Formula  Space group  Case  Method  Remark  Result  expt.
Ba2Ca2BiTe2Br  I4/mmm  -  SCAN+rVV10  -  hole effective mass (harmonic mean over directions) 0.306 m_0  -
Ag$_2$CdSiSe$_4$  No. 121  -  DFT (PBEsol)  doubtful  hole effective mass (harmonic mean over directions) 0.668 m_0  -
MgHg3Te4  P3m1  -  B3PW91  -  calculated E$_{gap}$ 0.7 eV  -
Cs3Rb3Zn2HgTe3  Imm2  -  r2SCAN meta-GGA  -  average bond length from Zn to its 8 closest atoms 3.816 Å  -
Mg$_3$CdS$_4$  No. 65  -  DFT (PBEsol)  -  E$_{form}$ -1.2 eV per atom  -
AuAgIn2O4  P-6m2  at 4 GPa  HSE06 hybrid DFT  -  calculated minimum direct energy gap 2.339 eV  -
Ti$_5$Si  No. 65  -  PET-OMAD-S (machine-learned potential)  -  average volume per atom 16 Å³ per atom  -
Si$_5$C  No. 119  -  DFT (PBEsol)  -  average volume per atom 16 Å³ per atom  -
tetragonal strontium titanium trioxide  No. 140  -  HSE06 hybrid DFT  -  average volume per atom 12 Å³ per atom  volume = 11.84 Å³/atom (diffraction)
t-hafnium(IV) oxide  -  -  DFT (PBEsol)  without LO-TO splitting  maximum zone-center phonon frequency (no LO-TO splitting) 663 cm-1  HfO2 (P21/c): highest zone-centre phonon = 773 cm⁻¹ (Raman scattering)
ZnZr$_3$  No. 59  with the lattice vectors of MgZr$_3$  HSE06 hybrid DFT  -  density of states within about 0.2 eV of the Fermi energy 0.711 states/eV per atom  -
K2SrOsO6  Fm-3m  -  SevenNet-l3i5+D3(BJ) (machine-learned potential)  -  average volume per atom 16 Å³ per atom  -
SrLa2HfO6  R3  -  HISS  -  average volume per atom 16 Å³ per atom  -
BaPt$_3$Cu$_2$  No. 191  -  DFT (PBEsol)  -  B$_0$ 147 GPa  -
MgZn$_3$TeS$_2$Se  No. 38  -  SevenNet-l3i5 (machine-learned potential)  -  polycrystalline shear wave velocity 2.105 km s⁻¹; elastic-constant Debye temperature T$_D$ 243.4 K  -
Ba$_2$Sr$_4$Ni$_2$SO$_7$  No. 2  -  PBEsol+DMFT  -  maximum long-time d-shell magnetic moment in the paramagnetic phase 1.873 μB; largest instantaneous d-shell moment m$_{inst}$ 1.915 μB  -
Co2Ir2Sb4TeSe3  P1  -  PET-OMat-S (machine-learned potential)  -  B$_0$ 111 GPa  -
2H-carborundum  No. 186  uniaxial strain ε = +2.4% along [1$\bar{1}$00]  HSE03  -  calculated E$_{gap}$ 2.9 eV  unstrained SiC (2H, P63mc): band gap = 3.3 eV
Ti2V2Au  I4/mmm  -  r2SCAN meta-GGA  -  ρ$_{calc}$ 8.568 g cm⁻³; average distance from each atom to its closest neighbor 2.668 Å; lattice parameter a 3.118 Å; c 15.73 Å; ⟨d$_{NN}$⟩ (Au site, 8-fold coordination) 2.804 Å  -
MgTe$_2$ (magnesium ditelluride)  No. 58  -  PBEsol on HSE06 bands + SOC  -  directionally averaged electron mobility at 300 K 74.86 cm2/V·s; isotropically averaged hole mobility (T = 300 K) 75.84 cm2/V·s  -
W$_2$HfMoS$_8$  No. 156  -  rVV10  -  arithmetic mean of the Voigt and Reuss shear moduli 29.42 GPa; VRH Young's modulus 74.87 GPa; C$_{11}$ 187.2 GPa; C$_{12}$ 61.22 GPa; C$_{13}$ 11.26 GPa; C$_{33}$ 55.83 GPa  -
TiNiCuAl  F-43m  -0.5% biaxial strain in the (001) plane  r2SCAN meta-GGA  -  softest optical mode frequency at q = 0 (negative if unstable) 133.4 cm-1  -
CdGaAsS  R3m  -  r2SCAN meta-GGA  -  average volume per atom 24 Å³ per atom  -
V$_2$Ni  No. 69  -  HISS  -  density of states within about 0.2 eV of the Fermi energy 0.641 states/eV per atom; average electron speed at the Fermi level 4.702 10⁵ m/s  -
ZrHfS$_3$Te  No. 156  (0001) in-plane biaxial strain of +1%, no out-of-plane cell relaxation  rSCAN  -  calculated E$_{gap}$ 0.0 eV  -
Ca2HgPb  Fm-3m  on the lattice of Ca2HgGe  MACE-MPA-0 (machine-learned potential)  -  softest optical mode frequency at q = 0 (negative if unstable) 72.38 cm-1  -
TaIr$_2$Ni  No. 123  -  DFT (PBEsol)  without LO-TO splitting  maximum zone-center phonon frequency (no LO-TO splitting) 218 cm-1  -
GaSc$_3$SeTe$_5$  No. 6  -  HSE06 hybrid DFT  doubtful  calculated minimum direct energy gap 0.803 eV  -
TiNbC  R-3m  -  r2SCAN meta-GGA  -  lattice parameter a 3.112 Å; c 29.41 Å; ρ$_{calc}$ 6.170 g cm⁻³; average distance from each atom to its closest neighbor 2.130 Å  -
CsRbAl$_2$S$_4$  No. 5  uniaxial strain ε = -3% along [010]  r2SCAN meta-GGA  without LO-TO splitting  maximum zone-center phonon frequency (no LO-TO splitting) 528 cm-1  -
Sr$_2$AlVO$_6$  No. 225  with the lattice vectors of Sr$_2$AlTaO$_6$  HSE06 hybrid DFT  -  average distance from each atom to its closest neighbor 2.085 Å; ⟨d$_{NN}$⟩ (V site, 6-fold coordination) 1.909 Å  -
WMoRh$_2$  No. 65  -  DFT (PBEsol)  without LO-TO splitting  maximum zone-center phonon frequency (no LO-TO splitting) 240 cm-1  -